beta-Cu2HgI4 (I-42m, tetragonal), +3% uniaxial strain along [001] by DFT-HSE06 => volume 34.7 A^3/atom; vs experiment: unstrained Cu2HgI4 (I-42m): volume = 32.45 Å³/atom (diffraction)
tetragonal MnO (P4_2/mmc, tetragonal) by SevenNet-0 (machine-learned potential) (remark: not the ground state) => volume 13.5 A^3/atom; vs experiment: MnO (Fm-3m): volume = 10.97 Å³/atom (diffraction)
triclinic Ag4Zn2Si2Se3S5 (P1, triclinic), +3% uniaxial strain along [100] by DFT-PBEsol => volume 21.6 A^3/atom
orthorhombic KNbO3 (Amm2, orthorhombic), +1.6% biaxial strain in the (010) plane by MS-B86bl => volume 14.0 A^3/atom; vs experiment: unstrained KNbO3 (Amm2): volume = 12.94 Å³/atom (diffraction)
BaTiP2O8 (P-3m1) by r²SCAN+D3(BJ)-ATM => volume 14.0 A^3/atom
Sr2TaNbF14 (Pm) by DFT-PBEsol => volume 13.1 A^3/atom
rhombohedral In5N3P2 (R-3m, rhombohedral) by DFT-PBEsol => volume 15.5 A^3/atom
CuAu2InSb2 (P-4m2) by DFT-PBEsol => volume 22.3 A^3/atom
orthorhombic Zr3VN2 (Amm2, orthorhombic) by DFT-r2SCAN => volume 14.6 A^3/atom
orthorhombic HfTi2N2 (Immm, orthorhombic) by DFT-HSE06 => volume 12.2 A^3/atom
tetragonal BaRuIrAs2 (I-4m2, tetragonal) by DFT-HSE06 => volume 21.3 A^3/atom
trigonal B6P2AsSb3 (P3m1, trigonal) by SevenNet-l3i5 (machine-learned potential) => volume 15.2 A^3/atom
Sc2YAlO6 (R-3) by OFR2 => volume 11.7 A^3/atom
trigonal GaAl2As3 (P3m1, trigonal), +1.6% biaxial strain in the (11-20) plane by DFT (LDA) => volume 22.9 A^3/atom
tetragonal MgY2Ag (P4/mmm, tetragonal) by DFT-PBEsol => volume 24.5 A^3/atom
monoclinic Rh8CoNi (P2/m, monoclinic) by DFT-HSE06 (remark: doubtful) => volume 13.3 A^3/atom
monoclinic Ba2Pd2TeSe (C2/m, monoclinic) by DFT-r2SCAN => volume 27.6 A^3/atom
barium monoferrite (BaFe2S4) (I4/m, tetragonal) by DFT-r2SCAN => volume 23.0 A^3/atom
rhombohedral SrSnO3 (R-3, rhombohedral) by PET-OMAD-S (machine-learned potential) => volume 14.6 A^3/atom; vs experiment: SrSnO3 (Pnma): volume = 13.13 Å³/atom (diffraction)
tetragonal Ti3Mo2Pt (P4/mmm, tetragonal), at 4 GPa by TM => volume 15.3 A^3/atom
rhombohedral Rh2PtCuAl4 (R-3m, rhombohedral) by DFT-PBEsol => volume 13.4 A^3/atom
rhombohedral Ti4MoV3C4 (R3m, rhombohedral) by DFT-PBEsol => volume 11.9 A^3/atom
rhombohedral ZnPbPAs (R3m, rhombohedral) by DFT-HSE06 => volume 25.4 A^3/atom
Y2ScInN4 (P4/mmm), -1% biaxial strain in the (001) plane by DFT-PBEsol => volume 13.0 A^3/atom